DFT results

- Hf3ZrC2Si2 [Pm]: r2SCAN (remark: doubtful: the cell and its end members may not have kept one structure) E_mix (ref. Zr2CSi and Hf2CSi, both Pmc21) -0.033 meV atom⁻¹
- W2MoTe3Se3, sheet: PBE+rVV10L (remark: doubtful) conduction band minimum below the vacuum level 3.70 eV
- zinc-blende BP [F-43m]: revPBE+D3 speed of sound (longitudinal, polycrystalline) 11.36 km s⁻¹, transverse acoustic velocity vT in polycrystalline form 7.444 km s⁻¹, ΘD (elastic) 1071 K [experimental value: Debye temperature 985 K]
- copper gold telluride (CuAuTe) [Cmcm], (010) facet, 8.9 Å film: LDA (remark: doubtful: it includes the strain energy of another functional's geometry) surface energy 0.51 J/m^2
- H2CrO2 [Cmc21]: LDA+U (remark: not the ground state) net magnetic moment μ 0.80 Bohr magnetons per atom
- δ-molybdenum mononitride [P63mc]: rVV10 density of states within about 0.4 eV of the Fermi energy 0.403 states/eV per atom
- Ga4Al2P5N [C2], Ge substituting for Ga (next to 1 N and 3 P), 25% Ge: r2SCAN (remark: doubtful: the cells may differ in a second way, such as a distortion that only some of them made, so their differences needn't come from the stated change) doped-site bond distance d_avg, averaged over the 4 nearest neighbours 2.407 angstrom
- barium disilicide [P6/mmm], neutral Si self-interstitial, 36-atom cell: r2SCAN+D3(BJ) density of states within about 0.4 eV of the Fermi energy 0.492 states/eV per atom
- intermetallic Ag2CuSn [Pmn21], (100) facet, 9.2 Å film: LDA surface energy 0.92 J/m^2
- Li4Mg4As3P [P-43m]: MACE-MPA-0 (machine-learned potential) bulk modulus B0 56 GPa
- EuGaAl2As [P3m1], (11-20) surface, 4.2 Å film: PBEsol (remark: doubtful) density of states within about 0.2 eV of the Fermi energy 0.498 states/eV per atom, DOS spin polarization near EF 78.16 %
- Sn2PtS4Se2 [P3m1], Bi substituting for Se (next to 3 Pt), 1 in 8: PBE+D3(BJ) (remark: doubtful: the moment doesn't fit the electron count, so bands are partly filled on this k-mesh) total spin magnetic moment of the cell 0.697 μB, maximum spin magnetic moment on a single atom 0.138 μB
- Sc2SeTe2 [R-3m], ultrathin sheet, 1 layer: LDA conduction band minimum below the vacuum level 5.25 eV
- η-AuSn4 [Ccce], (001) surface, 6.7 Å film: PBEsol work function 3.99 eV
- orthorhombic indium monosulfide: PET-MAD-S 1.6+D3(BJ) (machine-learned potential) formation enthalpy -0.77 eV/atom [experimental value: formation enthalpy -138.1 kJ/mol (298.15 K)]
- potassium rubidium tantalum oxide (KRb3Ta4O12) [Cm]: LDA (remark: doubtful: it includes the strain energy of another functional's geometry) formation enthalpy -3.03 eV/atom
- titanium iridium oxide (TiIrO4) [Cmmm]: SevenNet-l3i5 (machine-learned potential) Hill-averaged shear modulus GH 77.48 GPa, VRH Young's modulus 209.2 GPa
- BiSbTe3 [R3m], ultrathin sheet, 2 layers: HSE06@PBE (remark: doubtful) conduction band minimum below the vacuum level 4.23 eV
- AlB3N2P2 [P21/m]: PET-MAD-S 1.6+D3(BJ) (machine-learned potential) formation enthalpy -0.36 eV/atom
- ordered Hf0.5Zr0.5O2 [P-4m2]: r2SCAN theoretical largest gap near EF 4.788 eV, theoretical highest occupied to lowest unoccupied eigenvalue gap 4.788 eV
- In3BAs4 [Pm]: PBE lattice parameter a 6.801 angstrom, lattice parameter b 4.099 angstrom, c-axis lattice parameter 7.209 angstrom, angle β between the conventional lattice vectors a and c 90.12 degrees
- SnGe3Si2N8 [R3m], neutral Ge-site vacancy, 28-atom cell, from the pure elements: PBEsol defect formation energy 7.43 eV
- cobalt nickel silicide (Co2NiSi6) [P-3m1], (11-20) facet, 5.7 Å film: PBE mean NN distance 2.303 angstrom, slab thickness d between the centres of the outermost atoms 3.885 angstrom, minimum distance between any two atoms 2.282 angstrom
- Ruddlesden-Popper rubidium tetrachlorocadmate: PBEsol lattice parameter a 5.179 angstrom, c-axis lattice parameter 16.00 angstrom, ρ_calc 3.289 g/cm3, mean NN distance 2.757 angstrom, average Cl nearest-neighbor distance 2.579 angstrom [experimental value: a = 5.195, c = 16.13 Å (single crystal, 295 K, single-crystal X-ray diffraction)]
- intermetallic CoFe [Cmmm], (100) facet, 7.0 Å film: LDA density of states within about 0.2 eV of the Fermi energy 1.092 states/eV per atom, DOS spin polarization near EF -69.75 %, maximum spin magnetic moment on a single atom 3.067 μB
- titanium nickel silicide (TiNiSi2) [Pmmn], (100) facet, 7.7 Å film: LDA work function 4.82 eV
- ordered W0.5Mo0.5S2 [P-6m2], neutral Mo-site vacancy, 24-atom cell: PW91 (remark: doubtful: the moment doesn't fit the electron count, so bands are partly filled on this k-mesh) total spin magnetic moment of the cell 1.826 μB, maximum spin magnetic moment on a single atom 0.239 μB
- ordered Na1.5Li0.5S3 [Cm]: PBEsol theoretical E_gap 1.11 eV
- Si3CGe2 [P3m1], (11-20) surface, 3.6 Å film: PBEsol conduction band minimum below the vacuum level 4.41 eV
- In4AlP3Sb2 [Cm], (010) surface, 6.4 Å film: PBEsol conduction band minimum below the vacuum level 4.63 eV
- ZrSeTe [P3m1], ultrathin sheet, 2 layers: LDA (remark: doubtful) work function 5.17 eV
- Sn2Ge2SSe3 [Pm]: HSE06@PBE theoretical E_gap 1.05 eV